Nb3Cr8Zn in P3m1 was studied in PET-OMat-S (machine-learned potential), where its enthalpy of formation equals 0.04 eV/atom. Fe2Rh5Cu in I4/mmm was studied in r2SCAN meta-GGA, where its mean density of states in a window of roughly ±0.4 eV centred on EF equals 1.041 states/eV per atom and its maximum spin magnetic moment on a single atom equals 3.197 μB. Within MACE-MPA-0 (machine-learned potential), VSi2 in I4/mmm is found to have an average volume per atom of 12.7 Å³/atom. Measurements on VSi2 (P6422) find a volume of 12.82 Å³/atom (diffraction). Within HSE06 hybrid DFT, LuAl2GaN4 in Cmmm, no. 65 is found to have a ρ of 7.382 g/cc, an average nearest-neighbor distance of 2.105 Å, a unit cell dimension a of 6.079 Å, a lattice constant b of 8.548 Å, a cell length c of 3.070 Å and a mean Lu-site bond distance (CN = 6) of 2.227 Å. Within r2SCAN+D3(BJ), Hf2TiS6 in R-3, no. 148 (under 2 GPa) is found to have an onset energy of strong light absorption (abs. coeff. 10/μm) of 1.536 eV, a reflectivity R(λ = 589 nm) of 40.00 %, a n(589 nm) of 3.905, a k (589 nm) of 1.405, a n(193 nm) of 2.055 and a k (193 nm) of 1.550. AgHF2 in P63/mmc (+0.8% biaxial strain in the (0001) plane) was studied in HISS, where its calculated lowest direct band-gap energy E_dir equals 4.662 eV, its strain energy equals 0.192 meV/atom and its mean in-plane normal stress in the tension-positive convention equals 0.265 GPa. beta-CuGaO2 (-2.4% biaxial strain parallel to (010)) was studied in r2SCANh (remark: doubtful), where its calculated band gap equals 0.66 eV. In the lab, unstrained CuGaO2 (Pna21) shows a band gap of 1.47 eV (powder, diffuse reflectance absorption edge). Gd3YCd12 in P-6m2, no. 187 was studied in GGA-PBEsol, where its mean density of states in a window of roughly ±0.4 eV centred on EF equals 0.908 states/eV per atom, its spin polarization near EF equals -42.53 % and its maximum spin magnetic moment on a single atom equals 7.112 μB.